Q: What does optB88-vdW give for AgIn3Sb2Te2 (P-4m2, No. 115)?
A: The E_form is -0.2 eV per atom.

Q: What does LAK give for ordered AlP0.25As0.75 (Amm2, No. 38) (at 6 gigapascals)?
A: The volume per atom is 21 Å³ per atom.

Task: estimate the PBEsol result for MgNi2B2 (I4/mmm, No. 139) (remark: without LO-TO splitting).
Answer: ω_max(Γ) 704 1/cm

Task: estimate the LDA result for La2Co2PbSi (P4mm, No. 99) (remark: doubtful: it includes the strain energy of another functional's geometry).
Answer: E_form -0.4 eV per atom

Q: What does SOGGA give for MgHfNiPd (Cmm2)?
A: The E_form is -0.5 eV per atom.

Q: What does rMS-RPBEl give for V2CuGa (P4/mmm)?
A: The volume per atom is 13 Å³ per atom.

Task: estimate the MACE-MPA-0 (machine-learned potential) result for GaAl3N2P2 (Pm, No. 6).
Answer: E_form -0.8 eV per atom

Q: What does r²SCAN give for calcium tetrafluoroberyllate (CaBeF4) (I4_1/a, No. 88) ([110], [001] shear strain component = +5.4%)?
A: The energy relative to the unstrained structure is 4.767 meV per atom and the shear stress τ is 2.608 GPa.

Task: estimate the rev-vdW-DF2 result for RbK2NaI4 (P2/m, No. 10).
Answer: E_form -1.7 eV per atom

Task: estimate the r²SCAN result for ordered Na0.5K1.5S (P-4m2, No. 115).
Answer: E_form -1.2 eV per atom

Task: estimate the PBEsol+SOC result for rock-salt InSe (Fm-3m) (+2.25% biaxial strain in the (001) plane) (remark: doubtful: the k-mesh, or the interpolation on it, may be too coarse).
Answer: volume per atom 25 Å³ per atom

Q: What does PET-MAD-S 1.6 (machine-learned potential) give for CsKHgF6 (P3m1, No. 156)?
A: The C44 is 13.37 GPa, the ν_VRH is 0.321, the polycrystalline longitudinal sound velocity is 2.976 km/s, the vt (polycrystal) is 1.527 km/s and the Debye temperature from elastic wave velocities is 196.0 K.

Task: estimate the PBEsol result for ordered Ga0.4Al0.6N (R3m, No. 160).
Answer: theoretical direct band gap 2.803 eV
In experiments on Ga0.4Al0.6N (alloy, wurtzite, P63mc), the band gap is 4.72 eV (film, 295 K, optical transmission).

Task: estimate the r²SCAN result for CsNa2TlCl4 (P2/m, No. 10).
Answer: E_form -1.9 eV per atom

Task: estimate the PET-OMAD-S (machine-learned potential) result for BaPt2Zn2 (I4/mmm, No. 139) ([100], [001] shear strain component = +1.12%) (remark: without LO-TO splitting).
Answer: ω_max(Γ) 178 1/cm

Task: estimate the r²SCAN result for Nb2Au (P4/nmm).
Answer: room-temperature resistivity 29 μΩ·cm